According to PET-MAD-S 1.6+D3(BJ) (machine-learned potential), SnGeO4 in Cmmm (+1.6% uniaxial strain along [100]) has a wavenumber of the lowest-lying optical phonon at the Brillouin zone centre (negative if imaginary) of 133.5 cm^-1.

At the TPSS level, SnSi$_5$C$_6$ in P3m1 (-2.4% biaxial strain in the (0001) plane) shows a theoretical band gap E$_g$ of 0.4 eV.

According to DFT-PBE, InScO3 in R32 has a directional harmonic mean hole mass ⟨1/m$_h$*⟩⁻¹ of 1.386 m_e.

At the DFT-PBEsol level, SnK$_2$GeO$_4$ in C2 shows a total (electronic + ionic) dielectric constant of 14.

According to PET-MAD-S 1.6 (machine-learned potential), BaCaF4 in R-3m has a formation energy per atom of -4.2 eV atom⁻¹.

At the PBE+D3(BJ) level, Mg2ZnCl6 in C2/m (+2% biaxial strain in the (100) plane, other dimensions held) (remark: without LO-TO splitting) shows a highest Γ-point phonon frequency of 319 cm^-1.

At the DFT-r2SCAN level, spinel Ti$_2$LiO$_4$ in Fd$\bar{3}$m shows an average volume per atom of 11 Å^3/atom. Experimentally, it has a volume of 10.55 Å³/atom (diffraction).

At the DFT-PBE level, MnCaN$_2$ in P6$_3$/mmc shows an average volume per atom of 11 Å^3/atom.

According to DFT-PBE, Zn$_4$S$_3$Se in P3m1 (-2% biaxial strain in the (0001) plane) has an average volume per atom of 20 Å^3/atom.

According to PET-OMat-S (machine-learned potential), CdHgSeTe in P3m1 has an average volume per atom of 33 Å^3/atom.

At the r2SCAN+D3(BJ) level, AuAgGa2 in Fm-3m shows a N(E) within ~0.2 eV of E$_F$ of 0.345 states/eV per atom and an avg. Fermi velocity v$_F$ of 12.24 10⁵ m/s.

At the rigid-ion Morse (force field) level, GeSiO$_4$ in P$\bar{4}$2$_1$m shows an average volume per atom of 9 Å^3/atom.

According to DFT-PBEsol, TaNbVN3 in P-6 (+2% biaxial strain in the (11-20) plane) has an average volume per atom of 11 Å^3/atom.

At the DFT (LDA) level, rhombohedral BaTiO3 in R3m (+2.4% biaxial strain in the (0001) plane) shows an electron effective mass m* of 1.38 m_e. When unstrained BaTiO3 (phase not stated) is measured, the electron mass is 10 m_e (smallest effective mass, slightly oxygen-deficient).

At the WC level, CoNi3 in R-3m (-1.5% uniaxial strain along [0001]) shows a net spin moment of 0.9 μB/atom. In experiments on unstrained CoNi3 (alloy, Fm-3m), the saturation moment per atom is 0.9625 μB (magnetic induction).

At the DFT-PBE level, MnCdS$_2$ in P$\bar{3}$m1 (remark: not the ground state) shows an average volume per atom of 19 Å^3/atom.

According to DFT (LDA), an ultrathin sheet of TeMoO$_6$ (on the lattice of WMoO6) (remark: doubtful) has an average nearest-neighbor distance of 1.828 Å, a thickness t measured between outermost atomic centres of 6.369 Å and a mean distance between the tellurium site and the 5 closest atoms of 1.918 Å.

According to CHGNet 0.3.0 (machine-learned potential), SiO$_2$ in P6$_3$22 (+0.75% biaxial strain in the (11-20) plane) has a ΔE vs. the undeformed cell of 0.826 meV atom⁻¹ and an average in-plane stress (tensile positive) of 1.228 GPa.

According to DFT (LDA), Al$_4$B$_4$N$_7$As in Pmm2 has a directional harmonic mean hole mass ⟨1/m$_h$*⟩⁻¹ of 0.407 m_e.

According to DFT (LDA), CsCl-type CsBr (at 3 GPa) has a directional harmonic mean hole mass ⟨1/m$_h$*⟩⁻¹ of 0.882 m_e.

According to PBE+D3(BJ), In$_4$Se$_3$S in R3m has a theoretical band gap E$_g$ of 0.2 eV.

According to DFT-r2SCAN, Ag3In3SnSb in Pm (-2.4% biaxial strain in the (010) plane) has a cell length a of 5.530 Å, a b-axis length of 4.698 Å, a length of lattice vector c of 7.261 Å, a mass density of 7.998 g cm⁻³, an average nearest-neighbor distance of 2.808 Å and a minimum first-shell distance around Sb of 2.774 Å.

According to DFT-r2SCAN, TiZr$_2$O$_6$ in P$\bar{3}$m1 (remark: doubtful: it includes the strain energy of another functional's geometry) has a formation energy per atom of -3.5 eV atom⁻¹.

According to DFT-PBE, an ultrathin sheet of Nb$_2$S$_3$Se (on the lattice of Mo2S3Se) has a N(E) within ~0.2 eV of E$_F$ of 0.841 states/eV per atom.

At the DFT-PBE level, Hf$_2$Ba$_2$N$_3$F$_3$ in P$\bar{4}$m2 shows an average volume per atom of 16 Å^3/atom.

At the DFT-PBEsol level, Zr$_2$VSe$_6$ in P$\bar{3}$m1 shows a N(E) within ~0.2 eV of E$_F$ of 0.356 states/eV per atom, a spin polarisation in the vicinity of the Fermi level of 57.22 % and a maximum spin magnetic moment on a single atom of 1.251 μ_B.

According to DFT-PBEsol, Al$_2$PAs in R3m has a total (electronic + ionic) dielectric constant of 11.

At the PET-OMat-S (machine-learned potential) level, V$_2$Ti$_4$ZrN$_7$ in R3m shows a Hill-averaged shear modulus G$_H$ of 146.2 GPa, a VRH Young's modulus of 372.1 GPa, a single-crystal elastic constant C11 of 455.2 GPa, a single-crystal elastic constant C12 of 167.8 GPa, a single-crystal elastic constant C13 of 196.2 GPa and a single-crystal elastic constant C33 of 421.6 GPa.

According to DFT-r2SCAN, ZrSiS in P4/nmm (+1.6% biaxial strain in the (110) plane, other dimensions held) has a ΔE vs. the undeformed cell of 8.230 meV atom⁻¹ and an average in-plane stress (tensile positive) of 4.667 GPa.

At the PBE+D3 level, Ag2IBr in Imma shows a formation energy per atom of -0.5 eV atom⁻¹.

At the DFT-PBE level, PbGaAg$_4$Mn$_2$ in R$\bar{3}$m shows a mass density of 9.203 g cm⁻³, an average nearest-neighbor distance of 2.763 Å, a cell length a of 4.669 Å, a length of lattice vector c of 23.46 Å and a mean distance between the lead site and the 14 closest atoms of 3.140 Å.

At the GFN1-xTB (tight binding) level, GaIn$_3$N$_3$As in P3m1 (+3% shear strain between [0001] and [11-20]) (remark: without LO-TO splitting) shows a highest Γ-point phonon frequency of 450 cm^-1.